With PBEsol, we obtain for the tetragonal barium dioxide (001) surface (I4/mmm) (10.3 Å thick film) an IP of 4.41 eV.
In the lab, the (110) surface of GaSb (F-43m) shows an ionisation energy of 4.91 eV ((110) face). Calculations on the gallium(III) antimonide-I (110) surface (11.0 Å thick film) with SCAN yield an IP of 4.64 eV.
With r²SCAN+D3(BJ), we obtain for the MgTe$_{3}$Zn$_{2}$ (100) surface (Imm2) (10.9 Å thick film) an IP of 5.60 eV.
With PBE, we obtain for the Cd$_{2}$HgSeTe$_{2}$ (11-20) surface (P3m1) (4.5 Å thick film) an IP of 5.29 eV.